First-principles data

Crystal, Space group, Case, experiment, Functional, Remark, Result
ordered In0.4Al0.6Sb0.8As0.2, R3m, -, -, HSE06, -, volume 30.2 Å³ per atom
LiK2BiCl6, R3, -, -, rMS-RPBEl, -, volume 31.2 Å³ per atom
In5P4Sb, R3m, -, -, PBEsol, doubtful, "orientation-averaged phonon thermal conductivity at 300 K 11.56 W m-1 K-1; lattice thermal conductivity in the c direction at 300 K 6.890 W m-1 K-1; κl,avg (300 K, no isotope scattering) 11.60 W m-1 K-1"
LaO2, C2/m, -, -, r²SCAN, without LO-TO splitting, maximum zone-center phonon frequency (no LO-TO splitting) 869 cm-1
BaPbHf2O6, Imm2, -, -, LDA, -, volume 13.9 Å³ per atom
Ta3Nb3Ru2, I4mm, -, -, PBEsol, -, N(E) within ~0.4 eV of EF 0.639 states/eV per atom; highest zone-center phonon frequency of the computed cell 239.9 cm-1; alloy formation enthalpy from the P4/mmm parent compounds Ta3Ru and Nb3Ru 10.24 meV per atom
Ag2ZnSiS2Se2, Fmm2, -, -, HSE06, -, volume 22.7 Å³ per atom
Na2SnTeO6, R3, +2% uniaxial strain along [0001], -, r²SCAN, -, static relative permittivity 7.6
AgBC4N4, P-43m, "-3% uniaxial deformation along [001], cell otherwise fixed", -, r²SCAN, -, ⟨dNN⟩ 1.297 Å; minimum first-shell distance around C 1.149 Å; maximum distance from C to its first-shell neighbors 1.149 Å
KRb2Nb3O9, P3m1, -, -, r²SCAN, -, conduction-band effective mass 1.10 m₀
KIn3Br4, Cmmm, -, -, LDA, doubtful: it includes the strain energy of another functional's geometry, E_f -1.04 eV per atom
Li2ZrO3, Cmmm, -, "Li2ZrO3 (C2/c): smallest direct gap = 5.5 eV (powder, UV-vis diffuse reflectance)", HSE06, -, "calculated direct gap Eg,dir 5.841 eV"
NaSnS2, R-3m, -, -, PET-MAD-S 1.6 (machine-learned potential), -, volume 22.1 Å³ per atom
ordered Si0.5Ge0.5, P-3m1, -, -, r²SCAN, -, total energy per atom referenced to the zinc-blende (B3) structure 13.25 meV per atom
Y2GaAg, Fm-3m, -, -, r²SCAN, -, N(E) within ~0.2 eV of EF 0.619 states/eV per atom; mean carrier speed at the Fermi energy 3.274 10⁵ m/s; direction-averaged Drude plasma frequency 3.157 eV; (ρλ)_avg over directions 20.22 10⁻¹⁶ Ω m²
In2AlN3, P3m1, -2% biaxial strain in the (0001) plane, -, PET-MAD-S 1.6 (machine-learned potential), -, volume 13.4 Å³ per atom
Rb2Ag2SeTe, P-6m2, -3% biaxial strain in the (10-10) plane, -, vdW-DF3-opt2, without LO-TO splitting, maximum zone-center phonon frequency (no LO-TO splitting) 171 cm-1
Ta3Mo3Pt2, R32, -, -, r²SCAN, -, transverse elastic wave velocity in the polycrystal 2.653 km/s; elastic Debye temperature θD 348.2 K
Sc2BiGaO, P4/mmm, -, -, MACE-MPA-0 (machine-learned potential), -, volume 19.3 Å³ per atom
BaPd, R-3m, -, -, r²SCAN, -, mass per unit volume 5.224 g/cc; ⟨dNN⟩ 2.992 Å; lattice parameter a 4.613 Å; length of lattice vector c 25.23 Å; Pd-site bond length averaged over the 3 nearest neighbours 2.663 Å
GeSi5C5Sn, P3m1, "+1.6% biaxial strain in the (0001) plane, other dimensions held", -, PBEsol+D3(BJ), -, N(E) within ~0.4 eV of EF 0.108 states/eV per atom
Ca4OS3, Pmn21, -, -, PBEsol, without LO-TO splitting, maximum zone-center phonon frequency (no LO-TO splitting) 374 cm-1
Ag9Li, P4/mmm, with the lattice vectors of Ag9Cu, -, HSE06, -, calculated band-gap energy 0.00 eV
CdLaCuGa2, I-4m2, -, -, HSE06, doubtful: it includes the strain energy of another functional's geometry, E_f -0.48 eV per atom